Compound  Space group  System  Method  Remark  Result  expt.
Pb5S2I6  C2/m  sheet, 1-layer-thick film  r2SCAN+rVV10  -  hole effective mass m_h* harmonically averaged over directions 1.758 mₑ  -
HgIn2PbBr4  C2/m  -  LDA  doubtful: it relaxed to a cell whose proportions differ from the given one's by over 8%  volume per atom 28.8 Å^3/atom  -
Fe2P (001) surface  Pnma  thickness t = 12.9 Å  HSE06  -  theoretical E_g 0.00 eV  bulk Fe2P (P-62m): band gap 0 eV (metallic, no gap)
rock-salt TaC  Fm-3m  Sb substituting for Ta, 1 in 27  LDA  -  electronic DOS in a window of about ±0.4 eV centered on the Fermi energy 0.278 states/eV per atom  -
NdO2 (010) surface  C2/m  thickness t = 4.0 Å  HISS  -  ionization potential 5.89 eV  -
Pd4NiCuSn2  Pmmm  Pt substituting for Pd (site 1 of 3), 25% Pt  r2SCAN  -  cell length a 3.899 Å; lattice parameter b 4.023 Å; unit-cell parameter c 7.727 Å; ⟨d⟩ from the doped site to its 12 NNs 2.783 Å; volumetric strain based on volume per atom 0.290 %  -
beta-cristobalite SiO2  I-42d  -  r2SCAN  -  bulk elastic modulus 24 GPa  SiO2 (amorphous, fused silica): bulk modulus 36.6 GPa
Y4CoPd  C2/c  (001) surface, 5.1 Å film  r2SCAN+rVV10  -  workfunction 2.87 eV  -
EuPO4  P2_1/c  neutral O monovacancy (site 4 of 4), pure-element reservoirs, 24-atom supercell  PBEsol  -  energy of formation 3.48 eV  -
SnGeS3  P2_1/c  sheet, 1-layer-thick film  rev-vdW-DF2  -  m_e* 0.82 mₑ  -
Y5Ga3Ge  Cm  -  r2SCAN  -  crystallographic density D_x 5.461 g/cm³; mean nearest-neighbour distance 2.821 Å; cell length a 10.89 Å; lattice parameter b 4.388 Å; unit-cell parameter c 9.957 Å; cell angle beta (conventional cell) 111.9 °  -
Hf5Zr2N7  I4/mmm  C replacing N (site 2 of 4), 7.14% C-doped  r2SCAN  -  electronic DOS in a window of about ±0.4 eV centered on the Fermi energy 0.286 states/eV per atom  -
Ir2Si  Pnma  Ge replacing Si, sublattice concentration 1/8  OFR2  doubtful: it includes the strain energy of another functional's geometry  ΔE_sub 1.13 eV  -
LaNiRuGe2  F222  -  HSE06  -  electronic DOS in a window of about ±0.4 eV centered on the Fermi energy 0.348 states/eV per atom; G_H 78.72 GPa; Hill-averaged Young's modulus 194.9 GPa; elastic modulus C11 230.5 GPa; elastic modulus C12 87.93 GPa; elastic modulus C13 83.48 GPa  -
Ta4VMn5  P4/mmm  -  r2SCAN  -  volume per atom 13.6 Å^3/atom  -
In4AlPAs4  I-4m2  -  OFR2  -  theoretical minimum vertical band gap 0.376 eV  -
double perovskite Ba2CdWO6  -  Ga replacing Cd, sublattice concentration 1/4  PBEsol  -  theoretical largest E_g near the Fermi energy 2.754 eV; theoretical energy gap between occupied and unoccupied states 0.000 eV  -
SrNi4P2 (001) surface  P4_2/mnm  thickness t = 8.7 Å  r2SCAN+rVV10  -  theoretical E_g 0.00 eV  -
Rb2RhF6 (11-20) surface  P-3m1  thickness t = 8.8 Å  HSE06  -  E_vac − E_CBM 6.58 eV  -
CdZn3S3Te  Cm  (010) surface, 9.9 Å film  r2SCAN  -  ionization potential 5.71 eV  -
BeZn2Te3 (100) surface  Imm2  thickness t = 10.4 Å  HSE12  -  ionization potential 5.89 eV  -
Ir3Rh3TiAl  Fmmm  -  HSE06  -  volume per atom 13.8 Å^3/atom  -
8H-CdI2  P3m1  S replacing I (site 2 of 8), sublattice concentration 1/24  DD-RSH-CAM  -  theoretical largest E_g near the Fermi energy 2.037 eV; theoretical energy gap between occupied and unoccupied states 1.772 eV; total spin moment m_s of the cell 1 Bohr magnetons; largest single-site spin moment (m_max) 0.666 Bohr magnetons  undoped CdI2 (hexagonal): band gap 3.47 eV
Zr2CuTe4  I4_1/amd  -  AM05  -  electronic DOS in a window of about ±0.4 eV centered on the Fermi energy 0.487 states/eV per atom  -